Simulation summary

MS1 run on PZT 50/50 (Pb2ZrTiO6) (Cm) finished: theoretical E_g^dir = 3.089 eV
HSE03 run on Pb3SnS4 (C2/m), biaxially strained by -0.75% in the (001) plane finished: theoretical E_g^dir = 0.347 eV
HSE06 run on BAl2P2As (P3m1) finished: theoretical E_g^dir = 1.414 eV, m_h* (harmonic average over directions) = 0.319 m0
PBEsol run on Bi2S2Se (Immm) finished: theoretical E_g^dir = 0.832 eV
PBEsol run on Na2LaSbTe4 (P2/m) finished: theoretical E_g^dir = 1.202 eV
r2SCAN run on HfZr2GeC4 (P3m1), same cell size and shape as HfZr2SiC4 finished: theoretical E_g^dir = 1.239 eV
HSE06 run on rock-salt strontium oxide, biaxially strained by +1.6% in the (001) plane, cell otherwise fixed finished: theoretical E_g^dir = 4.883 eV; vs experimental value: SrO (Fm-3m): smallest direct gap = 5.79 eV (at X, at an unstated temperature, by optical measurements, on a single crystal)
r2SCAN+D3(BJ) run on Zn7S6Se (R3m) finished: theoretical E_g^dir = 2.218 eV
MS0 run on MgNb2S6 (C2/m), same cell size and shape as MgV2S6 finished: theoretical E_g^dir = 1.672 eV
PBEsol run on GeSiO4 (Cmmm), biaxially strained by -2% in the (001) plane finished: theoretical E_g^dir = 3.332 eV
PBEsol+D3(BJ) run on B1 potassium fluoride, biaxially strained by +0.8% in the (111) plane finished: theoretical E_g^dir = 6.340 eV; vs experimental value: unstrained KF (rocksalt, Fm-3m): band gap = 10.7 eV
HSE06 run on SrSnSeTe (Pmm2) finished: theoretical E_g^dir = 0.924 eV
CAM-B3LYP run on CsInS2 (I4/mcm) finished: theoretical E_g^dir = 5.903 eV
TASK run on lithium orthoniobate (Li3NbO4) (Imm2) finished: theoretical E_g^dir = 6.105 eV
M08-SO run on AlIn3N2PAs (P1), -3% strain applied along the [001] axis finished: theoretical E_g^dir = 3.005 eV
HSE06 run on hafnium germanate (HfGeO4) (I41/amd) finished: theoretical E_g^dir = 6.256 eV
r2SCAN+D4 run on InGaSe2 (P3m1), P = 1 GPa finished: theoretical E_g^dir = 0.889 eV
r2SCAN run on GaAl2As2Sb (I-4m2), +2.25% uniaxial deformation along [100], cell otherwise fixed finished: theoretical E_g^dir = 1.168 eV
r2SCAN run on caesium sulfide (Cs2S) (Fm-3m) finished: theoretical E_g^dir = 2.854 eV
PBEsol run on MgHg2Zn2Te5 (Imm2) finished: theoretical E_g^dir = 0.339 eV
LDA (VWN) run on aluminum oxide (Al2O3) (R3m) finished: theoretical E_g^dir = 4.218 eV; vs experimental value: Al2O3 (α, R-3c): band gap = 8.8 eV (direct)
HSE06+D3(BJ) run on 1T-tin diselenide (P-3m1) finished: theoretical E_g^dir = 1.926 eV; vs experimental value: smallest direct gap = 1.97 eV (CdI2 type, single crystal, 77 K, allowed direct transitions, optical absorption edge)
GW (G0W0@PBE) run on NaNbSe2 (P63/mmc) finished: theoretical E_g^dir = 1.597 eV
PBEsol run on strontium uranate (SrUO4) (R-3m) finished: theoretical E_g^dir = 2.328 eV
SCAN0 run on GaAlN2 (P4/mmm), +1.5% uniaxial strain along [100] finished: theoretical E_g^dir = 4.417 eV
LC-ωPBE run on Ga6P2AsSb3 (P3m1) finished: theoretical E_g^dir = 4.412 eV
PBEsol run on YScAlN3 (P3m1), -2% uniaxial strain along [0001] finished: theoretical E_g^dir = 1.347 eV
WC run on CaHgBr2 (R-3m) finished: theoretical E_g^dir = 2.608 eV
HSE06 run on Au2HfCl2Br4 (C2/m), same cell size and shape as Tl2HfCl2Br4 finished: theoretical E_g^dir = 2.387 eV
HSE06 run on Pb4CdSTe4 (R-3m), P = 4 GPa finished: theoretical E_g^dir = 0.935 eV
HSE06 run on NaAuP2 (Cm) finished: theoretical E_g^dir = 1.890 eV
PBE0 run on MgO (Fm-3m), +1.6% uniaxial strain along [110], other dimensions held finished: theoretical E_g^dir = 7.005 eV; vs experimental value: unstrained MgO (rock-salt, Fm-3m): band gap = 7.8 eV (approximate)